1T-TaSe2 (under an applied pressure of 2 GPa) was studied in PBE+D3(BJ), where its minimum optical phonon frequency ω_min at the Γ point (imaginary modes negative) equals 160.4 1/cm.

Within PET-OMat-S (machine-learned potential), CuFeSeTe (space group R3m) is found to have a minimum optical phonon frequency ω_min at the Γ point (imaginary modes negative) of 68.42 1/cm.

ordered Si0.5Ge0.5 (space group P63mc, no. 186) (biaxial ε∥ = -1.5%, (0001) plane) was studied in GFN1-xTB (tight binding), where its minimum optical phonon frequency ω_min at the Γ point (imaginary modes negative) equals 45.23 1/cm.

Within rigid-ion Morse (force field), TiSi2O6 (space group C2, no. 5) (+1.5% biaxial strain in (001), no Poisson relaxation) is found to have a minimum optical phonon frequency ω_min at the Γ point (imaginary modes negative) of 107.0 1/cm.

Within Stillinger-Weber (force field), ordered CdS0.5Se0.5 (space group P3m1, no. 156) (+1% strain applied along the [0001] axis) is found to have a minimum optical phonon frequency ω_min at the Γ point (imaginary modes negative) of 84.26 1/cm.

Within r2SCAN+rVV10, Sc2Se3 (space group R-3m) is found to have a minimum optical phonon frequency ω_min at the Γ point (imaginary modes negative) of 68.20 1/cm.

Within SevenNet-0+D3(BJ) (machine-learned potential), BiLiO2 (space group I41/amd, no. 141) is found to have a minimum optical phonon frequency ω_min at the Γ point (imaginary modes negative) of -142.8 1/cm.

TaSTe (space group F-43m, no. 216) was studied in SevenNet-0 (machine-learned potential), where its minimum optical phonon frequency ω_min at the Γ point (imaginary modes negative) equals 47.93 1/cm.

A freestanding sheet of ZnCd2Cl6 (ε_biax = +3.6% in plane) was studied in LDA, where its minimum optical phonon frequency ω_min at the Γ point (imaginary modes negative) equals 46.34 1/cm.

Within rigid-ion Morse (force field), cubic perovskite ZrBaO3 (biaxial ε∥ = +4.5%, (001) plane) is found to have a minimum optical phonon frequency ω_min at the Γ point (imaginary modes negative) of 115.3 1/cm.

rock-salt AgBr (space group Fm-3m) (+1% biaxial strain in the (111) plane) was studied in PBEsol, where its minimum optical phonon frequency ω_min at the Γ point (imaginary modes negative) equals 81.85 1/cm.

Au2LuB2C (space group I4/mmm, no. 139) was studied in PET-OMat-S (machine-learned potential), where its minimum optical phonon frequency ω_min at the Γ point (imaginary modes negative) equals -71.33 1/cm.

Within PBE, cubic perovskite ZnKF3 (space group Pm-3m, no. 221) (-1.6% strain applied along the [001] axis) is found to have a minimum optical phonon frequency ω_min at the Γ point (imaginary modes negative) of 115.2 1/cm, a mean clamped-ion dielectric constant of 2.376, a directionally averaged long-wavelength refractive index of 1.542 and an optical anisotropy Δn (ne − no) of -0.001. Experimentally, unstrained ZnKF3 (Pm-3m) has a refractive index of 1.53 (at 589 nm). Experimentally, unstrained ZnKF3 (cubic perovskite, Pm-3m) has an electronic permittivity of 2.34.

Within GFN1-xTB (tight binding), ordered AlP0.75As0.25 (space group Cm, no. 8) is found to have a minimum optical phonon frequency ω_min at the Γ point (imaginary modes negative) of 72.86 1/cm.

Sn2Si4C5Ge (space group Cm) was studied in PET-OMAD-S (machine-learned potential), where its minimum optical phonon frequency ω_min at the Γ point (imaginary modes negative) equals 104.9 1/cm.

Within PBE, AlIn2YN4 (space group I4/mmm, no. 139) is found to have a minimum optical phonon frequency ω_min at the Γ point (imaginary modes negative) of -296.2 1/cm.

Sb2Se2Te (space group R-3m) (-1% uniaxial strain along [1-100]) was studied in PBE+D3(BJ), where its minimum optical phonon frequency ω_min at the Γ point (imaginary modes negative) equals 58.19 1/cm.

Within SevenNet-l3i5 (machine-learned potential), GaCsF4 (space group I-4m2, no. 119) is found to have a minimum optical phonon frequency ω_min at the Γ point (imaginary modes negative) of -45.88 1/cm.

Ni2Pt3IrFe2 (space group Pmmm, no. 47) was studied in PET-OMat-S (machine-learned potential), where its minimum optical phonon frequency ω_min at the Γ point (imaginary modes negative) equals 79.93 1/cm.

Pd2LaP2 (space group I4/mmm, no. 139) was studied in PET-OMat-S (machine-learned potential), where its minimum optical phonon frequency ω_min at the Γ point (imaginary modes negative) equals 75.65 1/cm.

alpha-quartz GeO2 was studied in PBEsol, where its minimum optical phonon frequency ω_min at the Γ point (imaginary modes negative) equals 118.5 1/cm and its mean clamped-ion dielectric constant equals 3.177. When GeO2 (P42/mnm) is measured, the electronic permittivity is 4.4 (along c).

Within GFN1-xTB (tight binding), GeSi5 (space group P31m, no. 157) is found to have a minimum optical phonon frequency ω_min at the Γ point (imaginary modes negative) of 79.86 1/cm.

Within PET-OMAD-S (machine-learned potential), NbN (space group I41md, no. 109) (-2.25% biaxial strain in (001), no Poisson relaxation) is found to have a minimum optical phonon frequency ω_min at the Γ point (imaginary modes negative) of 225.8 1/cm.

NbTaLu2O8 (space group C2, no. 5) was studied in SevenNet-l3i5 (machine-learned potential), where its minimum optical phonon frequency ω_min at the Γ point (imaginary modes negative) equals 97.67 1/cm.

Within CHGNet 0.3.0+D3(BJ) (machine-learned potential), Ta2O5 (space group P21/m) is found to have a minimum optical phonon frequency ω_min at the Γ point (imaginary modes negative) of 69.46 1/cm.

Within PET-OMAD-S (machine-learned potential), GaInAs2 (space group P3m1) (on the lattice of GaInP2) is found to have a minimum optical phonon frequency ω_min at the Γ point (imaginary modes negative) of 15.67 1/cm.

Within rev-vdW-DF2, B2 OsHf (biaxial ε∥ = -1%, (111) plane) is found to have a minimum optical phonon frequency ω_min at the Γ point (imaginary modes negative) of 154.0 1/cm.

Within PET-OMat-S (machine-learned potential), AlBN2 (space group R3m, no. 160) (biaxial ε∥ = +2%, (0001) plane) is found to have a minimum optical phonon frequency ω_min at the Γ point (imaginary modes negative) of 306.9 1/cm.

MoTi2GeSi5 (space group Cm, no. 8) was studied in PET-OMat-S (machine-learned potential), where its minimum optical phonon frequency ω_min at the Γ point (imaginary modes negative) equals 137.7 1/cm.

Within PET-OMat-S (machine-learned potential), In2Zn2Na (space group I4/mmm, no. 139) is found to have a minimum optical phonon frequency ω_min at the Γ point (imaginary modes negative) of 33.79 1/cm.

2H-WS2 was studied in rev-vdW-DF2, where its minimum optical phonon frequency ω_min at the Γ point (imaginary modes negative) equals 26.42 1/cm.

Within PBEsol, CdGaAlSe4 (space group I-4) (on the lattice of ZnGaAlSe4) is found to have a minimum optical phonon frequency ω_min at the Γ point (imaginary modes negative) of 62.74 1/cm, a mean clamped-ion dielectric constant of 7.516, a directionally averaged long-wavelength refractive index of 2.741 and an optical anisotropy Δn (ne − no) of 0.009.